C2H4Cl2 (Pnma): calculated and measured properties

Volume
- lab: 13.62 Å³/atom (160 K, diffraction)
- lab: 13.24 Å³/atom (100 K, diffraction)
- calculated, r2SCAN+rVV10: 12.4 Å³/atom